r²SCAN predicts that Si6CGe5 (space group P1) has a calculated largest Eg near the Fermi energy of 0.393 eV and a calculated electronic gap between occupied and empty levels of 0.393 eV.
HSE06 predicts that P substituting for Al in MgAl2O4 (space group I41/amd) (1 in 8) has a calculated largest Eg near the Fermi energy of 3.731 eV and a calculated electronic gap between occupied and empty levels of 3.731 eV.
LC-ωPBE predicts that Mg2ScBiO6 (space group R3) (remark: doubtful) has a calculated largest Eg near the Fermi energy of 9.532 eV.
HSE12s gives Sr4RuGaO8 (space group Cmmm) (remark: not the ground state; doubtful) a calculated largest Eg near the Fermi energy of 2.667 eV.
DD-r2SCANH gives chalcopyrite CdGeP2 (space group I-42d) a calculated largest Eg near the Fermi energy of 1.701 eV and a calculated electronic gap between occupied and empty levels of 1.701 eV. As measured, it has a band gap of 1.8 eV.
r²SCAN gives Co_Be in zinc-blende BeS (1 in 27) a calculated largest Eg near the Fermi energy of 1.917 eV and a calculated electronic gap between occupied and empty levels of 1.917 eV. Experimentally, undoped BeS (F-43m) has a band gap of 5.5 eV.
AM05 predicts that neutral Vac_Al (site 2 of 2) in Al2AgLiS4 (space group I-4) (32-atom cell) has a calculated largest Eg near the Fermi energy of 2.747 eV and a calculated electronic gap between occupied and empty levels of 0.000 eV.
HSEsol predicts that Zr_Sn in ordered chalcopyrite SnZnP2 (1 in 8) has a calculated largest Eg near the Fermi energy of 1.619 eV and a calculated electronic gap between occupied and empty levels of 1.619 eV. When undoped SnZnP2 (chalcopyrite, I-42d) is measured, the band gap is 1.45 eV.
HSE06 gives Bi_Sb (8-fold site) in CdSrRaSb2 (space group Cmc2_1) (1 in 12) a calculated largest Eg near the Fermi energy of 0.955 eV and a calculated electronic gap between occupied and empty levels of 0.955 eV.
r2SCAN+D3(BJ) gives Te_I in LaFBrI (space group R3m) (1 in 7) a calculated largest Eg near the Fermi energy of 2.356 eV and a calculated electronic gap between occupied and empty levels of 0.000 eV.
GAM gives Ru substituting for Ge in ZnGeO3 (space group Pnma) (1 in 8) (remark: doubtful) a calculated largest Eg near the Fermi energy of 0.482 eV.
HSE06 gives neutral Vac_Ta in TaLaN2O (space group Pmc2_1) (40-atom cell) (remark: doubtful: the run may have ended in a false, metastable or unconverged electronic or spin state) a calculated largest Eg near the Fermi energy of 0.444 eV, a calculated electronic gap between occupied and empty levels of 0.444 eV, a net spin magnetisation per cell of 1 Bohr magnetons and a largest on-site spin moment of 0.768 Bohr magnetons. Measurements on undoped TaLaN2O (phase not stated) find an optical gap of 2.0 eV (powder, diffuse reflectance onset).
HSE06 gives Zn4Mg4S7Se (space group P3m1) a calculated largest Eg near the Fermi energy of 3.144 eV and a calculated electronic gap between occupied and empty levels of 3.144 eV.
GGA-PBEsol gives neutral Ge_Si (site 2 of 3) in Ge4Si3 (space group I-4m2) (70-atom cell) a calculated largest Eg near the Fermi energy of 0.239 eV and a calculated electronic gap between occupied and empty levels of 0.239 eV.
HSE06 gives Cd substituting for Ga in rock-salt GaN (space group Fm-3m) (1 in 27) a calculated largest Eg near the Fermi energy of 1.642 eV and a calculated electronic gap between occupied and empty levels of 0.000 eV. Measurements on undoped GaN (2H, P63mc) find a band gap of 3.39 eV (direct).
HSE06 predicts that Al3As2Sb (space group Pmn21) has a calculated largest Eg near the Fermi energy of 1.351 eV and a calculated electronic gap between occupied and empty levels of 1.351 eV.
PBEsol0 gives Al substituting for In in InGa3Sb4 (space group P3m1) (1 in 4) a calculated largest Eg near the Fermi energy of 1.159 eV and a calculated electronic gap between occupied and empty levels of 1.159 eV. In the lab, undoped Ga0.75In0.25Sb (alloy, F-43m) shows a band gap of 0.5 eV (polycrystal, 300 K, electrical and optical).
DD-PBE0 predicts that Ag_Ge in Zr3GeO8 (space group I-42m) (1 in 4) (remark: doubtful) has a calculated largest Eg near the Fermi energy of 2.589 eV.
HSE12s gives Ge_C (site 1 of 3) in 6H-SiC (4.17% Ge) (remark: doubtful: the cell isn't fully relaxed) a calculated largest Eg near the Fermi energy of 1.077 eV and a calculated electronic gap between occupied and empty levels of 1.077 eV. When undoped SiC (6H, P63mc) is measured, the band gap is 3.02 eV (0 K, indirect).
HSE06 gives Sb_Si in TiSrSi2O7 (space group Cmcm) (1 in 8) a calculated largest Eg near the Fermi energy of 1.972 eV, a calculated electronic gap between occupied and empty levels of 1.972 eV, a net spin magnetisation per cell of 1 Bohr magnetons and a largest on-site spin moment of 0.181 Bohr magnetons.
v2-sregTM gives Pb7S4Se3 (space group P1) a calculated largest Eg near the Fermi energy of 0.355 eV and a calculated electronic gap between occupied and empty levels of 0.355 eV.
DD-RSH-CAM gives Bi substituting for Si in orthorhombic Ba2SiO4 (space group Pnma) (1 in 4) (remark: doubtful) a calculated largest Eg near the Fermi energy of 3.858 eV.
r²SCAN predicts that Cl_F (site 1 of 3) in BaBOF3 (space group P2_1/c) (1 in 24) (remark: doubtful: the cell isn't fully relaxed) has a calculated largest Eg near the Fermi energy of 7.681 eV and a calculated electronic gap between occupied and empty levels of 7.681 eV.
TM gives scheelite-type BaMoO4 (space group I41/a) a calculated largest Eg near the Fermi energy of 4.200 eV and a calculated electronic gap between occupied and empty levels of 4.200 eV. Experimentally, it has an optical gap of 4.47 eV (scheelite, powder, ball-milled 30 min at 850 rpm, crystallite size 27 nm, UV-Vis absorption).
r2SCAN+D3(BJ)-ATM predicts that Pt substituting for Ag in AgC4N3 (space group Ima2) (1 in 6) has a calculated largest Eg near the Fermi energy of 1.674 eV and a calculated electronic gap between occupied and empty levels of 1.020 eV.
SOGGA11 gives kesterite Cu2ZnGeS4 (space group I-4) a calculated largest Eg near the Fermi energy of 0.546 eV and a calculated electronic gap between occupied and empty levels of 0.546 eV. Experimentally, it has a band gap of 2.25 eV (single crystal, spectroscopic ellipsometry at room temperature).
HSE06 predicts that TiMnO4 (space group Cccm) has a calculated largest Eg near the Fermi energy of 3.034 eV, a calculated electronic gap between occupied and empty levels of 3.034 eV and a largest on-site spin moment of 2.734 Bohr magnetons.
HSE06 predicts that Ba2NaO6I (space group I4/mmm) has a calculated largest Eg near the Fermi energy of 4.359 eV and a calculated electronic gap between occupied and empty levels of 4.359 eV.
HSE06 predicts that neutral O_i in Zn4Cd3S4Se3 (space group R3m) (42-atom cell) has a calculated largest Eg near the Fermi energy of 1.900 eV and a calculated electronic gap between occupied and empty levels of 1.900 eV.
PBEsol+U gives Au_Ni in NiRb2As2 (space group C2/c) (1 in 6) a calculated largest Eg near the Fermi energy of 0.951 eV and a calculated electronic gap between occupied and empty levels of 0.000 eV.
HSE06 gives orthorhombic ZnSiN2 a calculated largest Eg near the Fermi energy of 4.819 eV and a calculated electronic gap between occupied and empty levels of 4.819 eV.
HSE06 predicts that a neutral Mg-on-Pb antisite (site 1 of 3) in MgPb3S3Se (space group R3m) (32-atom cell) has a calculated largest Eg near the Fermi energy of 1.038 eV and a calculated electronic gap between occupied and empty levels of 1.038 eV.